In₅AlP₄Sb₂ in P3m1, no. 156 by rVV10 → volume 28.8 Å³ per atom
V₄Al₂₃ in P6₃/mmc, no. 194 by HSE12s → volume 15.7 Å³ per atom
TiMo₂SiN₂ in P4mm, no. 99 by PET-OMat-S (machine-learned potential) → volume 12.2 Å³ per atom
Zr3Pt in Cmcm by N12 → volume 20.8 Å³ per atom
MgBe2Zn2S5 in R3m, -2% biaxial strain in the (10-10) plane by SevenNet-l3i5 (machine-learned potential) → volume 18.0 Å³ per atom
CoPtPd₂Si₅ in P3m1, no. 156, [0001] axis strained uniaxially by -1.5% by DFT (PBEsol) → volume 15.0 Å³ per atom
SnSi₂O₆ in C222, no. 21, ε_biax = +2.4% in the (001) plane by DFT (r2SCAN) → volume 16.4 Å³ per atom
Ti₄GeC₂P in P6̄m2, no. 187, [112̄0] axis strained uniaxially by -1% by DFT (r2SCAN) → volume 12.9 Å³ per atom
ordered Cd₀.₅Zn₀.₅Te in Amm2, no. 38 by DFT (r2SCAN) → volume 27.9 Å³ per atom
HfGeSi2O8 in P3 by TPSS → volume 19.1 Å³ per atom
In₄B₃As₇ in R3m, no. 160 by DFT (PBEsol) → volume 21.6 Å³ per atom
Sc₂InGaO₆ in R3̄, no. 148, R3̄ chemical order, 67% hetero-pairs by DFT (PBEsol) → volume 12.1 Å³ per atom
NbGeC₂ in P3m1, no. 156, ε_biax = +1% in the (0001) plane by DFT (PBEsol) → volume 13.1 Å³ per atom
Zr₂S in P6₃/mmc, no. 194 by PET-MAD-S 1.6 (machine-learned potential) → volume 20.4 Å³ per atom
Mg₃Al₂SiO₈ in Cm, no. 8, ε_biax = -0.5% in the (010) plane by DFT (PBEsol) → volume 9.9 Å³ per atom
HgZnSTe in R3m, no. 160 by vdW-DF2 → volume 30.9 Å³ per atom
CdSr2RhO5 in Immm, -2.25% biaxial strain in the (001) plane by DFT (PBEsol) → volume 13.5 Å³ per atom
Cs₂Hg₂Br₂I₃Cl in Pm, no. 6, [001] axis strained uniaxially by +1.6% by DFT (r2SCAN) → volume 46.0 Å³ per atom
GaAl₄As₂Sb₃ in I4̄m2, no. 119, ε_biax = -1.5% in the (001) plane by DFT (PBEsol) → volume 26.2 Å³ per atom
δ-Al₃Ni₂ by EAM (force field) → volume 15.7 Å³ per atom
TaW₃Pt₂ in Cmmm, no. 65 by DFT (r2SCAN) → volume 15.9 Å³ per atom
SRO in I4/mcm, no. 140 by DFT (PBEsol) → volume 11.9 Å³ per atom [observed: SrRuO3 (Pnma): volume 12.08 Å³/atom (diffraction)]
UPb3 in P4/mmm by hybrid DFT (HSE06) → volume 29.0 Å³ per atom [observed: UPb3 (Pm-3m): volume 27.49 Å³/atom (diffraction)]
TaPtSi in Pnma by DFT (PBEsol) → volume 14.9 Å³ per atom
scheelite-type scandium vanadate in I4₁/a, no. 88, ε_biax = -0.5% in the (001) plane by DFT (PBEsol) → volume 10.2 Å³ per atom [observed: unstrained ScVO4 (I41/amd): volume 11.72 Å³/atom (diffraction)]
Mg₂ZrTiO₆ in R3, no. 146, ε_biax = -2.4% in the (112̄0) plane by DFT (PBEsol) → volume 10.5 Å³ per atom
LiTiIrSn in F4̄3m, no. 216 by DFT (r2SCAN) → volume 15.5 Å³ per atom
YNiZn₄ in F4̄3m, no. 216 by DFT (r2SCAN) → volume 15.7 Å³ per atom
potassium tetratitanate in C2/m, no. 12, [010] axis strained uniaxially by +2.4% by DFT (PBEsol) → volume 13.3 Å³ per atom
Hf6AlGaN in P3m1 by HISS → volume 18.4 Å³ per atom
C₃H₅Cl₅NNb in Pna2₁, no. 33 by rVV10 → volume 16.9 Å³ per atom [observed: volume 18.20 Å³/atom (293 K, diffraction)]
carbon ditelluride in Pa3̄, no. 205, under an applied pressure of 2 GPa by r2SCAN+rVV10 → volume 30.4 Å³ per atom